Calculated properties

crystal & space group & case & theory & remark & result & measured \\
\hline
C2N4O4S3 & C2/c & - & rVV10 & - & volume per atom 15 Å³ per atom & volume 15.61 Å³/atom (293 K, diffraction) \\
TaMo3SSe7 & Pm & - & rev-vdW-DF2 & - & ΔEf -0.8 eV/atom & - \\
Mn2FeSi & F-43m & - & GGA-PBEsol & doubtful & bulk modulus K 255 GPa & - \\
InBiSe2 & R3m & +1.5% uniaxial deformation along [1-100], cell otherwise fixed & r2SCAN+rVV10 & - & hole conductivity effective mass (directional harmonic mean) 0.262 m_e; ΔE vs. the undeformed cell 1.117 meV/atom; stress along the uniaxial loading direction (positive for tension) 0.817 GPa & - \\
TaAg & Pm-3m & cell parameters taken from TaRu & r2SCAN meta-GGA & - & DOS within ~0.2 eV of EF 0.476 states/eV per atom; mean magnitude of the group velocity on the Fermi surface 3.623 10⁵ m/s & - \\
Fe2Ni5Zn & I4/mmm & - & DFT-LDA & doubtful: it includes the strain energy of another functional's geometry & ΔEf -0.1 eV/atom & - \\
Hf2Pd2GaBi & P-4m2 & - & CAM-B3LYP & - & calculated VBM–CBM gap 2.5 eV & - \\
TaZrC2 & C2/m & - & DFT-LDA & - & ΔEf -0.9 eV/atom & - \\